TlCoBiCl6 [P312, trigonal], (11-20) surface plane, thickness t = 13.4 Å; GGA-PBEsol; maximum site-projected spin moment 2.462 Bohr magnetons
Rb2VSe5 [C2], (001) surface, 9.8 Å film; GGA-PBEsol (remark: not the ground state); maximum site-projected spin moment 0.000 Bohr magnetons
GeSi7 [R-3m, rhombohedral], Si-site As (As_Si) (next to 6 Si), 1 of 28 replaced; r²SCAN; electronic density of states near the Fermi level (within about 0.4 eV) 0.416 states/eV per atom
Fe6Co4PdNi [P4mm]; AM05; electronic density of states near the Fermi level (within about 0.4 eV) 0.959 states/eV per atom; spin polarization near EF -66.26 %; maximum site-projected spin moment 2.803 Bohr magnetons
AuAl [Cmcm, orthorhombic]; rev-vdW-DF2; electronic density of states near the Fermi level (within about 0.4 eV) 0.257 states/eV per atom
KCrS2 [P-3m1]; mBEEF; maximum site-projected spin moment 3.128 Bohr magnetons [observed: KCrS2 (R-3m): ordered moment = 3.04 μB (powder, for Cr, neutron diffraction)]
CaB2C2 [I4/mcm, tetragonal], (100) surface plane, thickness t = 10.7 Å; GGA-PBEsol; valence band maximum below the vacuum level 5.3 eV
Mg2TeSe [P4/mmm]; MACE-MPA-0 (machine-learned potential); cell volume per atom 24 Å^3/atom
ZrMoO4 [Cmmm], (100) surface, 13.4 Å film; r²SCAN; electronic density of states near the Fermi level (within about 0.2 eV) 0.284 states/eV per atom; spin polarization near EF 100 %; maximum site-projected spin moment 1.322 Bohr magnetons
Na2Tl3Br5 [C2/m]; HSE06; closest atom–atom distance 2.998 angstrom
KSr2BiO5 [Immm]; PBEsol+D3(BJ); calculated energy band gap 1.5 eV
Sr2PtH4 [I4/mmm, tetragonal], Pt-site Co (Co_Pt), 1 of 5 replaced; PBEsol+DMFT; long-time d-shell moment in the paramagnet (maximum over sites) 1.181 Bohr magnetons; highest instantaneous on-site magnetic moment of the d electrons 1.434 Bohr magnetons
La4AlSbS2 [P2/m, monoclinic]; HSE12s; electronic density of states near the Fermi level (within about 0.4 eV) 0.411 states/eV per atom
Cd3HgSeTe3 [Cm, monoclinic]; Stillinger-Weber (force field); B0 45 GPa
TiAu2Al [P4/mmm, tetragonal], (110) surface plane, thickness t = 6.5 Å; r²SCAN; net magnetization 0.3 μB/atom
TiGaF5 [C2/c, monoclinic]; GW (G0W0@r²SCAN); calculated largest energy gap near the Fermi level 4.798 eV; calculated E_LUMO − E_HOMO 4.798 eV
CoRhF6 [R-3, rhombohedral]; CHGNet 0.3.0 (machine-learned potential); B0 22 GPa
Zr4Se3S [I4mm, tetragonal]; RPA@r²SCAN; ΔEf -1.4 eV/atom
HfRhNi4 [F-43m, cubic], Rh-site Ag (Ag_Rh), 1 of 4 replaced; r²SCAN; electronic density of states near the Fermi level (within about 0.4 eV) 1.069 states/eV per atom
Rh2Ni3 [Immm], (001) surface, 12.8 Å film; r²SCAN+rVV10; E_vac − EF 4.7 eV
Ca2SnSiO6 [C2/m, monoclinic]; MACE-MPA-0 (machine-learned potential); Debye temperature (elastic) 627.9 K
YRh2Bi2 [Pmmn, orthorhombic]; rev-vdW-DF2; electronic density of states near the Fermi level (within about 0.2 eV) 0.612 states/eV per atom
La6CoTe2 [P31m, trigonal]; r²SCAN; lattice parameter a 8.827 angstrom; c lattice constant 4.042 angstrom
ZrTa2 [P63/mmc, hexagonal], (10-10) surface plane, thickness t = 14.4 Å; MVS; electronic density of states near the Fermi level (within about 0.2 eV) 1.439 states/eV per atom
CsRhSe2 [P-3m1, trigonal]; HSE06; calculated largest energy gap near the Fermi level 1.835 eV; calculated E_LUMO − E_HOMO 1.835 eV
MoSi3C4 [Pmm2, orthorhombic], neutral Si vacancy defect (Vac_Si) (site 2 of 2), 32-atom simulation cell, with respect to the elemental phases; HSE06 (remark: doubtful: it includes the strain energy of another functional's geometry); formation energy E_f 6.1 eV
NbMnFeAl [F-43m, cubic], neutral Al antisite on the Fe site (Al_Fe), 32-atom supercell; r²SCAN; electronic density of states near the Fermi level (within about 0.4 eV) 0.546 states/eV per atom; spin polarization near EF -32.29 %; cell spin magnetic moment 36.77 Bohr magnetons; maximum site-projected spin moment 3.401 Bohr magnetons
Ru4Co, (0001) film, about 11 Å thick ({111} on the underlying cubic axes), with Fe for the outermost Ru; GGA-PBEsol; ⟨dNN⟩ 2.553 angstrom; thickness t measured between outermost atomic centres 8.200 angstrom
NiF3 [R-3, rhombohedral], (11-20) surface plane, thickness t = 12.0 Å; r²SCAN (remark: doubtful: the cells may be in different spin or electronic states, so their differences needn't come from the stated change); surface energy σ 0.9 J/m2
YPt2In [P21/m, monoclinic], (010) surface plane, thickness t = 8.7 Å; GGA-PBEsol; surface energy σ 1.5 J/m2
SrIrCoO6 [P312, trigonal]; HSE06 (remark: doubtful); calculated energy band gap 0.9 eV
SrMg5P4 [P-3m1], neutral P vacancy (7-fold site), 40-atom cell; DSH (remark: doubtful: the k-mesh, or the interpolation on it, may be too coarse); calculated largest energy gap near the Fermi level 0.908 eV; calculated E_LUMO − E_HOMO 0.000 eV; cell spin magnetic moment 0.500 Bohr magnetons; maximum site-projected spin moment 0.018 Bohr magnetons